Task: estimate the MS2 result for rhombohedral InGaAl₂O₆ (space group R3).
Answer: theoretical E_gap 3.49 eV

Task: estimate the hybrid DFT (HSE06) result for monoclinic MgZnCd₄O₆ (space group Cm).
Answer: theoretical E_gap 1.64 eV

Q: What does DFT (r2SCAN) give for monoclinic scandium aluminate (ScAlO₃) (space group Cm)?
A: The theoretical E_gap is 3.50 eV.

Task: estimate the DFT-PBE result for a (100)-oriented surface of orthorhombic HfMoSi (space group Pnma) (3.5 Å thick layer).
Answer: theoretical E_gap 0.00 eV

Q: What does HSE06@PBE give for Cs2TlInI4 (space group P2/m)?
A: The theoretical E_gap is 3.14 eV.

Task: estimate the RPBE result for a (112̄0)-oriented surface of rhombohedral yttrium orthoaluminate (YAlO₃) (space group R3̄c) (10.6 Å thick layer).
Answer: theoretical E_gap 4.11 eV

Q: What does WC give for tetragonal ordered SrTe₀.₅Se₀.₅ (space group P4/mmm)?
A: The theoretical E_gap is 1.75 eV.

Q: What does HSE06@PBE give for a (112̄0)-oriented surface of trigonal ordered Cd₀.₅Zn₀.₅Se (space group P3m1) (4.2 Å thick layer)?
A: The theoretical E_gap is 3.22 eV.
In experiments on bulk Cd0.5Zn0.5Se (alloy, F-43m), the band gap is 2.1 eV (experimental value quoted from Adachi's 2009 compilation).

Task: estimate the rev-vdW-DF2 result for a sheet of tetragonal SnPbO₂ (space group P4/nmm) (4-layer stack).
Answer: theoretical E_gap 0.91 eV

Task: estimate the DFT-PBEsol result for a (101)-oriented surface of tetragonal NaInTe₂ (space group I4/mcm) (5.4 Å thick layer).
Answer: theoretical E_gap 1.22 eV

Q: What does HSE06@PBE give for a (010)-oriented surface of orthorhombic Ga₃P₂As (space group Imm2) (11.8 Å thick layer)?
A: The theoretical E_gap is 1.64 eV.

Q: What does DFT-PBEsol give for a (112̄0)-oriented surface of rhombohedral ZnSiCS (space group R3m) (6.6 Å thick layer)?
A: The theoretical E_gap is 1.12 eV.